First-principles data

Compound & Space group & System & Functional & Remark & Result & lab value \\
\hline
CoTi2O5 & Cmcm & temperature: 300 & Boltzmann equation in the hybrid HSE06 & without scattering by spins & mean phonon thermal conductivity at room temperature from Boltzmann transport with the HSE06 hybrid functional 8.15 W m-1 K-1; κ$_{L}$ along the lowest-κ direction at room temperature (HSE06, BTE) 7.68 W m-1 K-1; κ$_{L}$ anisotropy (max/min) at room temperature from the HSE06 phonon BTE 1.16 & thermal conductivity 3.045 W/(m K) (polycrystal, 295 K, transient plane source) \\
cubic BaSnO3 & Pm-3m & temperature: 300 & Boltzmann equation in the hybrid HSE06 & - & mean phonon thermal conductivity at room temperature from Boltzmann transport with the HSE06 hybrid functional 7.95 W m-1 K-1; κ$_{L}$ along the lowest-κ direction at room temperature (HSE06, BTE) 7.95 W m-1 K-1; κ$_{L}$ anisotropy (max/min) at room temperature from the HSE06 phonon BTE 1.00; average fractional linewidth Γ/ω at room temperature from the HSE06 phonon BTE 2.42 %; coherence fraction κ$_{C}$/κ$_{L}$ at room temperature (HSE06, BTE) 3.66 % & thermal conductivity 13.2 W/(m K) (single crystal, 300 K, 3-omega) \\